First-principles data

rhombohedral RbTlSe (space group R3m) (on the lattice of RbTlS) was studied in r2SCAN, where its lowest ω_opt(Γ) (< 0 if imaginary) equals 70.73 cm^-1, its direction-averaged optical dielectric constant equals 5.646 and its directionally averaged long-wavelength refractive index equals 2.376. Within r2SCAN, Pb6SSe3Te2 (space group Pmm2) (remark: doubtful) is found to have an electron band mass of 0.17 m_e. As measured, unstrained MnPd2In (cubic, Fm-3m) has an ordered moment of 4.3 μB (for Mn, 4.2 K). Within HSE06, MnPd2In (space group Fm-3m) (-0.75% biaxial strain in the (001) plane) is found to have a density of states within about 0.2 eV of the Fermi energy of 0.337 states/eV per atom, a spin polarization near the Fermi level of -12.63 %, a maximum atom-resolved spin moment of 4.526 μB, an E_strained − E_unstrained of -0.324 meV atom⁻¹ and an average in-plane stress (σxx + σyy)/2 (tensile > 0) of -0.147 GPa. Within r2SCAN, Tl3SO4F (space group P-43m) is found to have an E_f of -1.5 eV atom⁻¹. Experiment gives Bi2MoO6 (Pca21) a volume of 13.64 Å³/atom (diffraction). tetragonal Bi2MoO6 (space group I-42m) was studied in PBEsol, where its V/N equals 16 Å³ per atom. NaFeI4 (space group I-4) was studied in MACE-MPA-0 (machine-learned potential) (remark: not the ground state; doubtful: it relaxed to a cell whose proportions differ from the given one's by over 8%), where its V/N equals 48 Å³ per atom. tetragonal Lu2NbVO8 (space group I-4) was studied in PET-OMAD-S (machine-learned potential), where its maximum phonon frequency at Γ (simulation cell) equals 771.4 cm^-1. Within PBEsol, orthorhombic CdHg2S3 (space group Cmc21) is found to have an E_f of -0.3 eV atom⁻¹. orthorhombic ZrSi2CGe2 (space group Imm2) was studied in r2SCAN, where its V/N equals 19 Å³ per atom. Within PBEsol, tetragonal CsSr2SbO (space group P4/mmm) is found to have an elastic modulus C44 of 13.66 GPa, a VRH Poisson's ratio of 0.266, a longitudinal acoustic velocity (polycrystalline average) of 3.728 km s⁻¹, a transverse wave speed cT in a polycrystalline solid of 2.106 km s⁻¹ and a ΘD (elastic) of 226.2 K. Within LDA, Mg6TeS5 (space group Cm) is found to have a calculated band gap of 2.3 eV. Within vdW-DF2, HfSnSe4 (space group P2/m) (on the lattice of HfTiSe4) is found to have a lowest ω_opt(Γ) (< 0 if imaginary) of 32.83 cm^-1.